Formula & Symmetry & measured & Theory & Remark & Result \\
\hline
rhombohedral YAl$_3$S$_6$ & R3, No. 146 & - & r²SCANh & - & calculated minimum direct band gap 3.48 eV; bandgap calculated with spin–orbit coupling (SOC) 3.19 eV; density 3.15 g/cm³; decomposition energy (negative if stable) 117 meV atom⁻¹ \\
tetragonal Rb$_2$CuAsSe$_4$ & I-4, No. 82 & - & HSE06 hybrid DFT & - & calculated minimum direct band gap 1.74 eV; bandgap calculated with spin–orbit coupling (SOC) 1.72 eV; density 4.27 g/cm³; decomposition energy (negative if stable) 6 meV atom⁻¹ \\
orthorhombic YBiAl$_2$O$_6$ & Pmc2$_1$, No. 26 & - & HSE06 hybrid DFT & - & calculated minimum direct band gap 4.81 eV; bandgap calculated with spin–orbit coupling (SOC) 3.83 eV \\
cubic Cd$_3$BeSe$_4$ & P-43m, No. 215 & - & HSE06 hybrid DFT & - & calculated minimum direct band gap 2.12 eV; bandgap calculated with spin–orbit coupling (SOC) 1.98 eV \\
La3Si6N11 & P4bm & - & HSE06 hybrid DFT & - & calculated minimum direct band gap 4.35 eV; density 4.89 g/cm³; decomposition energy (negative if stable) -35 meV atom⁻¹ \\
tetragonal ordered Hf$_{0.25}$Ti$_{0.75}$O$_2$ & P-4m2, No. 115 & - & r²SCAN+U & - & calculated minimum direct band gap 2.82 eV \\
hexagonal Na$_2$Se$_2$ & P6$_3$/mmc, No. 194 & - & HSE06 hybrid DFT & - & calculated minimum direct band gap 1.41 eV; bandgap calculated with spin–orbit coupling (SOC) 1.27 eV \\
monoclinic BiGaO$_4$ & P2/c, No. 13 & - & HSE06 hybrid DFT & - & calculated minimum direct band gap 1.17 eV \\
K3SbO & P-1 & - & HSE06 hybrid DFT & - & calculated minimum direct band gap 1.51 eV; bandgap calculated with spin–orbit coupling (SOC) 1.36 eV \\
beta-GeS$_2$ & P2$_1$/c, No. 14 & GeS2 (phase not stated): band gap 3.4 eV & HSE06 hybrid DFT & - & calculated minimum direct band gap 3.47 eV; bandgap calculated with spin–orbit coupling (SOC) 3.47 eV \\
tetragonal Cs$_2$CdGeSe$_4$ & I-42m, No. 121 & - & HSE06+D3 & - & calculated minimum direct band gap 3.02 eV; density 5.22 g/cm³ \\
triclinic NaCoTiO$_4$ & P-1, No. 2 & - & HSE06 hybrid DFT & - & calculated minimum direct band gap 4.22 eV \\
alpha-AgGaO$_2$ & R-3m, No. 166 & band gap 2.38 eV (α, delafossite); AgGaO2 (β, cristobalite structure, Pna21): band gap 2.18 eV & HSE06 hybrid DFT & - & calculated minimum direct band gap 3.47 eV; bandgap calculated with spin–orbit coupling (SOC) 2.04 eV \\
monoclinic MgSc$_4$Al$_6$O$_{16}$ & C2/m, No. 12 & - & HSE06 hybrid DFT & - & calculated minimum direct band gap 6.21 eV \\
FrAsS3 & Immm & - & HSE06 hybrid DFT & - & calculated minimum direct band gap 2.49 eV \\
KAgSc2V4O14 & P21 & - & HSE06 hybrid DFT & - & calculated minimum direct band gap 4.43 eV; density 3.03 g/cm³; decomposition energy (negative if stable) 4 meV atom⁻¹ \\
monoclinic MgPH & C2, No. 5 & - & HSE06 hybrid DFT & - & calculated minimum direct band gap 3.32 eV \\
Ag₃Cl₆Tm & R3̄, No. 148 & - & HSE06 hybrid DFT & 4f levels left out & calculated minimum direct band gap 4.20 eV; bandgap calculated with spin–orbit coupling (SOC) 4.07 eV \\
Li3OCl & Pm-3m & - & HSE06 hybrid DFT & - & calculated minimum direct band gap 6.43 eV \\
spinel CdIn$_2$S$_4$ & - & smallest direct gap 2.62 eV (spinel, 300 K, allowed transition, optical), band gap 2.2 eV (single crystal, 0 K, electrical measurements) & HSE06 hybrid DFT & - & calculated minimum direct band gap 2.43 eV; bandgap calculated with spin–orbit coupling (SOC) 2.29 eV \\
CsAgS & P4/nmm & - & HSE06 hybrid DFT & - & calculated minimum direct band gap 2.02 eV; bandgap calculated with spin–orbit coupling (SOC) 1.95 eV \\
Si2Se3S & Cm & - & HSE06 hybrid DFT & - & calculated minimum direct band gap 3.15 eV \\
CoSbSe & Pmn21 & - & HSE06 hybrid DFT & - & calculated minimum direct band gap 0.71 eV \\
orthorhombic Rb$_2$Na$_3$InO$_4$ & Pnnm, No. 58 & - & HSE06 hybrid DFT & - & calculated minimum direct band gap 3.56 eV \\
cubic ErPdAs & F-43m, No. 216 & - & HSE06 hybrid DFT & 4f levels left out & calculated minimum direct band gap 0.53 eV \\
orthorhombic SrGdScZrS$_6$ & Pmc2$_1$, No. 26 & - & HSE06 hybrid DFT & - & calculated minimum direct band gap 1.02 eV \\
orthorhombic V$_2$O$_5$ & Pnma, No. 62 & V2O5 (Pmmn): smallest direct gap 2.3 eV (powder, diffuse reflectance) & HSE06 hybrid DFT & - & calculated minimum direct band gap 3.75 eV \\
tetragonal SrLaAlGeO$_6$ & P4/nmm, No. 129 & - & HSE06 hybrid DFT & - & calculated minimum direct band gap 5.19 eV; bandgap calculated with spin–orbit coupling (SOC) 5.19 eV \\
tetragonal KCu$_2$PS$_4$ & I-42m, No. 121 & - & HSE06+D3 & - & calculated minimum direct band gap 2.36 eV; density 3.56 g/cm³; decomposition energy (negative if stable) 39 meV atom⁻¹ \\
monoclinic K$_2$Zn$_3$H$_8$ & Pc, No. 7 & - & HSE06 hybrid DFT & - & calculated minimum direct band gap 4.72 eV \\
monoclinic CaTh(PO$_4$)$_2$ & P2$_1$, No. 4 & - & HSE06 hybrid DFT & - & calculated minimum direct band gap 6.49 eV \\
orthorhombic Sc$_2$Se$_3$ & Fddd, No. 70 & band gap 2.13 eV & HSE06 hybrid DFT & - & calculated minimum direct band gap 1.47 eV; bandgap calculated with spin–orbit coupling (SOC) 1.30 eV \\